DFT results

## cubic ordered Al0.5Ga0.5As [F-43m, #216]
PW91 results
remark: doubtful: it includes the strain energy of another functional's geometry
ΔHf: -0.43 eV per atom

## TiTaNbC3 [Pm], +4.5% shear strain between [001] and [100]
PBEsol results
density of electronic states g(E) within roughly 0.4 eV on either side of the Fermi level: 0.321 states/eV per atom
strain energy per atom: 17.07 meV/atom
shear stress τ: 11.19 GPa

## trigonal Pb2SnSe3 [P-3m1, #164], P = 1 GPa
HSE06 results
calculated band gap: 0.45 eV
lab value: Pb2SnSe3 (alloy, Fm-3m): band gap = 0.1 eV (film, doped, 2 K, infrared Landau-level magneto-spectroscopy)

## monoclinic In4GeO8 [C2/m, #12]
MACE-MPA-0 (machine-learned potential) results
lowest zone-centre optic mode frequency (negative when imaginary): -49.84 cm^-1